With PET-OMat-S (machine-learned potential), we obtain for TiNbSi$_2$ (titanium niobium silicide) (Pmm2) (remark: without LO-TO splitting) a highest Γ-point phonon frequency of 405 cm⁻¹.
With PBE, we obtain for GaN (gallium nitride) (remark: without LO-TO splitting) a highest Γ-point phonon frequency of 654 cm⁻¹. As measured, it has a highest zone-centre phonon of 692 cm⁻¹ (300 K, inelastic x-ray scattering).